We ran HSE06 on NiPt2Fe (space group P4/mmm) and found that its V/N is 13.8 Å³/atom. We ran r2SCAN+D4+SOC on GaAu2Ca2 (space group C2/m, No. 12) and found that its V/N is 22.6 Å³/atom. We ran PBEsol on BiScSr2O6 (space group R-3, No. 148) and found that its V/N is 13.7 Å³/atom. We ran LDA on AlInPSb (space group Cm, No. 8) and found that its V/N is 26.6 Å³/atom. When NiFe2Mn (space group I4/mmm, No. 139) (+1% (001) biaxial strain) is calculated with MEAM (force field), the V/N is 11.9 Å³/atom. We ran rigid-ion Morse (force field) on tin dioxide (space group Pnma, No. 62) and found that its V/N is 12.8 Å³/atom. When SnO2 (P42/mnm) is measured, the volume is 11.91 Å³/atom (diffraction). We ran HSE06 on C15b Laves phase SnCu4Mg (+2% (001) biaxial strain) and found that its V/N is 15.0 Å³/atom. When PrCoCuB2 (space group F222) is calculated with r2SCAN, the V/N is 13.0 Å³/atom. When SnK4GeSe2Te2 (space group Pm, No. 6) is calculated with PET-MAD-S 1.6 (machine-learned potential), the V/N is 37.8 Å³/atom. When ordered Ge0.5Si0.5O2 (space group Cmmm, No. 65) is calculated with r2SCAN, the V/N is 8.6 Å³/atom. We ran r2SCAN on CoFrF6 (space group R-3, No. 148) (remark: doubtful: two programs disagree under PBEsol) and found that its V/N is 17.0 Å³/atom. We ran PBEsol on MgZnS2 (space group P-4m2) and found that its V/N is 20.8 Å³/atom. We ran OFR2 on IrRu3 (space group P63/mmc, No. 194) and found that its V/N is 13.6 Å³/atom. When SiC2N4 (space group Pn-3m, No. 224) (at 2 gigapascals) is calculated with PBEsol, the V/N is 20.8 Å³/atom. When MoTi2Si2 (space group C2/m, No. 12) is calculated with PBEsol, the V/N is 14.5 Å³/atom. We ran PET-OMat-S (machine-learned potential) on KGeAs (space group P3m1, No. 156) and found that its V/N is 28.4 Å³/atom. We ran SevenNet-l3i5 (machine-learned potential) on ZrPbO4 (space group I-4m2) and found that its V/N is 15.9 Å³/atom. When Pb2MgSSe2 (space group P-3m1, No. 164) is calculated with r2SCAN, the V/N is 25.5 Å³/atom. When AsSAt (space group P21/m, No. 11) is calculated with PBEsol, the V/N is 29.9 Å³/atom. When gallium antimonide is calculated with PET-MAD-S 1.6 (machine-learned potential), the V/N is 28.9 Å³/atom. When ZnMg5S2Se2Te2 (space group P1, No. 1) is calculated with r2SCAN+D4+SOC, the V/N is 26.3 Å³/atom. We ran PET-OMAD-S (machine-learned potential) on Ga5P2As2Sb (space group R3m, No. 160) and found that its V/N is 22.7 Å³/atom. When Pb3CdTe4 (space group Pmm2, No. 25) is calculated with PBEsol, the V/N is 32.2 Å³/atom. We ran LDA on NbZr5 (space group C2/m, No. 12) and found that its V/N is 20.6 Å³/atom. We ran r2SCAN+D3(BJ) on yttrium niobate (space group F-43m, No. 216) and found that its V/N is 32.0 Å³/atom. In experiments on YNbO4 (C2/c), the volume is 12.36 Å³/atom (diffraction). When CaMgZn2Cd (space group I-4m2) is calculated with PBEsol, the V/N is 21.2 Å³/atom. When BeAg2TiS4 (space group I-42m) (-3% uniaxial strain along [100]) is calculated with r2SCAN, the V/N is 20.1 Å³/atom. We ran PET-OMat-S (machine-learned potential) on Cd2MgSe2Te (space group Imm2, No. 44) and found that its V/N is 31.1 Å³/atom. When cesium astatide (space group Pm-3m, No. 221) is calculated with r2SCANh, the V/N is 52.4 Å³/atom. When GaZn2Sc (space group P4/mmm, No. 123) is calculated with LDA, the V/N is 15.5 Å³/atom. When AlAuTa (space group P63/mmc, No. 194) is calculated with LDA, the V/N is 16.0 Å³/atom. When MoCuF6 (space group R-3, No. 148) is calculated with r2SCAN, the V/N is 12.7 Å³/atom.